MnRhPdSn (F-43m), at 15 GPa; DFT (PBEsol); cell volume per atom: 14 Å³/atom
perovskite potassium magnesium hydride, +0.75% biaxial strain in the (001) plane; DFT (PBE); cell volume per atom: 13 Å³/atom; vs observed: unstrained KMgH3 (Pm-3m): volume = 13.04 Å³/atom (diffraction)
WMo₂ (Fmmm); SevenNet-l3i5 (machine-learned potential); lowest zone-centre optic mode frequency (negative when imaginary): 78.63 cm⁻¹
CdGaGeH (P3m1); DFT (PBEsol); electronic density of states near the Fermi level (within about 0.2 eV): 0.252 states/eV per atom; Fermi-surface average of vF: 9.323 10⁵ m/s
MoCoSi (P-62m); DFT (PBE); cell volume per atom: 13 Å³/atom
HgZn₄S₅ (R3m); PW91; enthalpy of formation: -0.7 eV/atom
CaPbZrTiO6 (Pm); DFT (PBEsol); unit cell dimension a: 4.339 Å; length of lattice vector b: 3.917 Å; unit-cell parameter c: 7.851 Å; volumetric mass density: 6.003 g/cm^3; mean nearest-neighbor separation: 2.008 Å; interaxial angle β in the conventional cell: 90.27 degrees
Cu₆GaBi (P-6m2), -0.5% biaxial strain in the (0001) plane; DFT (PBE); cell volume per atom: 15 Å³/atom
rock-salt sodium bromide; PBEsol+SOC; me*: 0.31 m₀
SrBiSi2 (P4/mmm), at 0.5 GPa; MS2 (remark: doubtful); Fermi-surface average of vF: 5.579 10⁵ m/s
InTiCN (P4/mmm); AM05; enthalpy of formation: 0.0 eV/atom
ScInN₂ (I4₁/amd); r2SCAN+rVV10; calculated band gap: 2.0 eV
PtPdNi2Si4 (Pm), +2% biaxial strain in the (001) plane; MACE-MPA-0 (machine-learned potential); cell volume per atom: 14 Å³/atom
Li₂TaNbO₆ (R3), -1% uniaxial strain along [0001]; HSE06@PBE; calculated direct band gap: 5.528 eV
beta-cristobalite silica (I-42d); DFT-LDA; cell volume per atom: 15 Å³/atom; vs observed: SiO2 (P3221): volume = 12.56 Å³/atom (diffraction)
PdNi3Ge4 (Pm), +3% uniaxial strain along [010]; DFT (PBEsol); electronic density of states near the Fermi level (within about 0.2 eV): 0.335 states/eV per atom
Sn4ZnTe5 (I4/mmm); DFT (PBEsol); enthalpy of formation: -0.2 eV/atom
TaNbP2 (Pmm2), +2% uniaxial strain along [010], other dimensions held; DFT (PBEsol); calculated band gap: 0.0 eV
Hf₂ZrNb₂N₅ (I4mm); PET-MAD-S 1.6 (machine-learned potential); elastic modulus C44: 54.55 GPa; Poisson's ratio from the Hill-averaged bulk and shear moduli: 0.304; longitudinal wave speed cL in a polycrystal: 6.067 km/s; transverse sound velocity vt of the polycrystalline aggregate: 3.220 km/s; Debye temperature (elastic): 475.6 K
ZrSnSe3Te, sheet, +1.5% biaxial strain in its plane; PET-OMAD-S (machine-learned potential) (remark: without LO-TO splitting); highest-frequency Γ mode without LO–TO splitting: 240 cm⁻¹
ZnAl6SiN8 (Pm); PET-OMat-S (machine-learned potential); enthalpy of formation: -1.3 eV/atom
cubic zirconium nitride; PW91; cell volume per atom: 12 Å³/atom; vs observed: volume = 11.99 Å³/atom (diffraction)
rhombohedral antimony (R-3m), -2.25% biaxial strain in the (10-10) plane, other dimensions held; DFT (PBEsol) (remark: doubtful); elastic strain energy: 10.90 meV per atom
YCo₅ (P6/mmm), -2.25% uniaxial strain along [0001], other dimensions held; DFT (PBEsol); mean nearest-neighbor separation: 2.430 Å; minimum first-shell coordination distance d_min of Y: 2.787 Å; longest Y bond length in the first coordination shell: 3.074 Å